Computed values

Compound, Symmetry, System, Theory, V/N [Å^3/atom], expt.
Mg2HgCdTe4, P3m1, -, HSE06, 34.5, -
CuZn3O4, No. 215, -, r2SCAN, 11.7, -
BaGe2O3, No. 15, pressurized to 2 GPa, r2SCAN, 18.1, -
Cu3Ag5, No. 10, -, r2SCAN, 15.1, -
Ni3CoPt4Mn, No. 44, ε_biax = +2% in the (001) plane, MACE-MPA-0 (machine-learned potential), 13.9, -
ScSi2, No. 63, -, r2SCAN+D3(BJ), 16.4, ScSi2 (P6/mmm): volume 14.97 Å³/atom (diffraction)
Hg2MgS3, No. 9, -, PET-OMat-S (machine-learned potential), 25.6, -
TlCdSbS, No. 160, -, r2SCAN, 31.3, -
tetragonal ZrSrO3, -, pressurized to 12 GPa, PBEsol, 12.8, ZrSrO3 (Pnma) at ambient pressure: volume 13.79 Å³/atom (diffraction)
MoNi3, Pmmn, +1.2% biaxial strain in the (010) plane, PET-OMat-S (machine-learned potential), 12.0, unstrained MoNi3 (Pmmn): volume 11.90 Å³/atom (diffraction)
Sc3SiS2, Immm, +0.5% biaxial strain in the (001) plane, HSE06, 18.7, -
La3MgO, No. 221, -, PBEsol, 25.7, -
NbAl2BaO6, No. 121, -, CHGNet 0.3.0 (machine-learned potential), 11.1, -
Sn3Ni4Ti, No. 139, -, r2SCAN, 15.0, -
cubic perovskite InLaO3, -, -, r2SCAN, 14.2, "InLaO3 (Pnma): volume 13.97 Å³/atom (295 K, diffraction)"
ordered LuSe0.8S0.2, No. 139, ε_biax = -3% in the (001) plane, PBEsol, 20.2, -
Pt3TcO6, No. 65, ε_biax = +3% in the (010) plane, PBEsol, 11.5, -
PbGeSO6, No. 149, -, HSE06, 11.9, -
La4BiAs2Te, P2/m, -, PBEsol, 31.1, -
VNbLu2O8, No. 5, pressurized to 4.5 GPa, PET-MAD-S 1.6 (machine-learned potential), 11.3, -
AuPd2Fe, No. 123, parallel spins, BEEF-vdW, 15.7, -
AuCsS2, No. 63, -, r2SCAN, 38.2, -
cubic VBaO3, -, uniaxially strained by +3% along [111], WC, 12.2, -
La2Pt5Si2, P4/mmm, -, TM, 18.1, -
Ag3W5, No. 35, -, EAM (force field), 16.7, -
ordered Sr3Si0.75Ge0.25O, No. 6, uniaxially strained by +3% along [001], r2SCAN, 26.3, -
PbGe3Te4, No. 166, -, PBEsol, 27.5, -
PbAg2CaSSe3, No. 1, -, PBEsol, 24.4, -
CoMgPI, No. 25, -, MACE-MPA-0 (machine-learned potential), 24.5, -
CuNiLa2Si4, No. 38, -, r2SCAN, 18.3, -
Cu2LuMg, No. 225, -, r2SCAN+D4, 17.0, -
6H-SiC, -, "initial symmetry P63mc, configuration 2", non-SCC DFTB (tight binding), 10.5, "volume 10.36 Å³/atom (6-layer polytype, diffraction)"